Calculated properties

| Crystal | Space group | System | Functional | Result | measured |
|---|---|---|---|---|---|
| Cd₂P₆O₁₇ | P2₁/c | - | r2SCAN+rVV10 | density 3.29 g/cc; decomposition energy (negative if stable) 8 meV/atom; atomization energy per atom 5.08 eV atom⁻¹ | - |
| InPt₂Eu | Cmc2₁ | - | GGA-PBE | ΔE_f -0.74 eV atom⁻¹ | - |
| BeLiN | Pmn2₁ | - | r2SCAN+rVV10 | shear modulus 86 GPa; elastic modulus (E) 206 GPa | - |
| Au₄AgY₂Lu₃ | R3̄m | - | r²SCAN | magnetization M 0.00 μB/atom | - |
| Zn₄RbP₃ | P4/mmm | gap: HSE06, wavelength: 589, thickness: 500 | an independent-particle absorption spectrum (r2SCAN, shifted to HSE06's gap) | computed optical absorption edge minus bandgap 1.33 eV; n(589 nm) 3.33; birefringence Δn at 589 nm 0.153 | - |
| hexagonal lanthanum oxysulphide | - | - | PBE0 | E_g^PBE0 4.84 eV | - |
| cubic strontium nickel molybdate | - | - | r2SCAN+U | largest atom-resolved magnetic moment 1.70 μB; net magnetization 0.00 T; energy by which FM order is favored over the best competing order -19 meV per magnetic atom | Sr2NiMoO6 (I4/m): ordered moment 1.88 μB (for Ni, 20 K, neutron powder diffraction) |
| AcLaSe₂I₂ | R3̄m | - | HSEsol | magnetization M 0.00 μB/atom | - |
| sodium yttrium tetrafluoride (NaYF₄) | P1 | - | r²SCAN | ΔE_f -4.01 eV atom⁻¹ | NaYF4 (alloy, P-6): formation enthalpy -2311 kJ/mol (298 K, oxide melt solution calorimetry) |
| VNb₂C₂ | R3m | - | r²SCAN | magnetization M 0.00 μB/atom | - |
| WLuO₄Cl | P1̄ | - | r²SCAN | computed VBM–CBM gap 3.87 eV | - |
| dicopper sulfide (Cu₂S) | Cmcm | - | r²SCAN | magnetization M 0.00 μB/atom | - |